DFT results

Y3N2(11-20) (No. 166), 6.9 Å slab by DFT (PBEsol) → surface energy 1.47 J/m2
LaPdSi (P63/mmc), (11-20) surface, 8.4 Å film by DFT-LDA (remark: doubtful: it includes the strain energy of another functional's geometry) → surface energy 1.51 J/m2
TaRhCu4 (No. 216), iron replacing rhodium, 1 of 4 replaced by DFT (PBEsol) → electronic density of states near the Fermi level (within about 0.4 eV) 0.535 states/eV per atom, spin polarization near the Fermi level -16.91 %, M_tot per cell 0.823 μB, maximum site-projected spin moment 1.770 μB
MgLa2VO6(11-20) (No. 148), 11.1 Å slab by DFT (PBEsol) (remark: doubtful: the result may have an error that comes from the set-up or the analysis) → maximum site-projected spin moment 0.947 μB
YInO3 (P63cm), Li substituting for In, 1 in 6 by HSE06 hybrid DFT → computed largest gap near E_F 1.776 eV, computed HOMO-LUMO energy gap ΔE_HL 1.776 eV, M_tot per cell 2 μB, maximum site-projected spin moment 0.794 μB [experimental value: undoped YInO3 (P63cm): band gap 3.8 eV (powder, diffuse reflectance edge)]
Y2OS2 (No. 14), phosphorus replacing sulfur (5-fold site), 1 of 16 replaced by r2SCAN+rVV10 → M_tot per cell 1 μB, maximum site-projected spin moment 0.517 μB
HfTiNi2 (R-3m) by PET-OMat-S (machine-learned potential) → elastic stiffness constant C44 47.19 GPa, Poisson's ratio ν_H in the Hill approximation 0.337, v_L (polycrystal) 4.630 km s⁻¹, transverse elastic wave velocity in the polycrystal 2.294 km s⁻¹, Debye temperature (elastic) 310.0 K
TiCu7Al5 (No. 5), silicon replacing aluminum (next to 6 Cu), 1 of 10 replaced by TM → electronic density of states near the Fermi level (within about 0.4 eV) 0.356 states/eV per atom
Sc2S3(010) (No. 15), 5.4 Å slab by r2SCAN meta-GGA → surface energy 0.58 J/m2
TiAuAl(110) (No. 107), 8.3 Å slab by DFT (PBEsol) → surface energy 1.63 J/m2
SrLaVO4 (No. 63) by DFT (PBEsol) → magnetic moment 0.26 μB per atom
Pt3Al2 (P63/mmc), (0001) surface, 13.0 Å film by r2SCAN meta-GGA → electronic density of states near the Fermi level (within about 0.2 eV) 0.317 states/eV per atom
ordered Hf0.75Zr0.25C(110) (No. 123), 4.6 Å slab by HISS → work function φ 3.11 eV
RhCoPt2 (No. 166) by PBEsol+DMFT → largest lasting magnetic moment of any d shell in the paramagnetic regime 1.149 μB, instantaneous d-shell moment (maximum over sites) 1.719 μB, quasiparticle mass enhancement 2.051
Ni2SiO4 spinel, sulfur replacing oxygen, 1 of 16 replaced by r2SCAN meta-GGA → cell parameter a 8.166 angstrom, average distance from the dopant site to its nearest neighbor 2.084 angstrom, per-atom volume change ΔV/V_0 4.670 %
Sr4Sn2Bi5(100) (No. 10), 16.0 Å slab by r2SCAN+SOC → surface energy 0.51 J/m2
Ba2LaNbO6 (No. 12), lead replacing niobium, 1 of 4 replaced by DFT-LDA (remark: doubtful: it includes the strain energy of another functional's geometry) → substitutional energy 8.65 eV
ordered CdSn0.5Ge0.5As2(100) (No. 82), 9.0 Å slab by r2SCAN meta-GGA → E_vac − E_VBM 4.95 eV
Cu2PdCo4Pt (P4/mmm) by MACE-MPA-0 (machine-learned potential) → volume 12.4 A^3/atom
BeCdGe2As4 (I-4), Sb substituting for Ge (site 1 of 2), 1 in 10 by HSE06 hybrid DFT (remark: doubtful) → M_tot per cell 0.250 μB, maximum site-projected spin moment 0.025 μB
Ba2Sn2S3O3 (Fmmm) by SCAN (remark: doubtful) → electronic density of states near the Fermi level (within about 0.4 eV) 0.254 states/eV per atom
Nb8Ni3Pt (No. 107) by DFT (PBEsol) → incompressibility 202 GPa
InSb(101) (No. 136), 12.0 Å slab by HSE06 hybrid DFT → E_vac − E_VBM 5.01 eV [experimental value: InSb (F-43m): ionisation energy 4.8 eV (photoemission threshold)]
ordered In0.5Ga1.5NAs (No. 35), neutral vacant gallium site (site 2 of 2), relative to the pure elements, supercell of 32 atoms by DFT (PBEsol) → defect formation enthalpy ΔH_f 0.25 eV